We ran PBEsol on a two-dimensional structure of NbNI and found that its electron work function is 4.0 eV. We ran PBE0@PBE on InGaAlP3 (space group Cm) and found that its calculated minimum direct energy gap is 3.067 eV. We ran PBE on PdCo (space group P-3m1) (remark: not the ground state) and found that its a-axis lattice constant is 2.689 Å, its unit-cell edge length c is 8.517 Å, its mass per unit volume is 10.30 g/cc, its mean distance to the closest neighbouring atom is 2.527 Å, its shortest Pd–X distance (X in the first shell) is 2.629 Å and its longest Pd–X distance (X = first-shell neighbor) is 2.867 Å. When CuCo3 (space group R-3m) is calculated with SevenNet-0 (machine-learned potential), the bulk modulus K is 182 GPa. We ran Stillinger-Weber (force field) on 15R-ZnS (space group #160) and found that its cell volume per atom is 20 Å^3/atom. As measured, it has a volume of 19.85 Å³/atom (15-layer polytype, diffraction). When V2NiGaN (space group P4/mmm) (on the lattice of Mn2NiGaN) is calculated with r2SCAN, the calculated bandgap is 0.0 eV. We ran PBEsol on CaHfAsBr (space group #25) and found that its mass per unit volume is 6.929 g/cc, its mean distance to the closest neighbouring atom is 2.698 Å, its a-axis lattice constant is 4.062 Å, its lattice parameter b is 5.394 Å, its unit-cell edge length c is 4.084 Å and its avg. NN distance at the Hf site (6 neighbors) is 2.820 Å. When Li3Au (space group #225) is calculated with r2SCAN, the bulk modulus K is 37 GPa.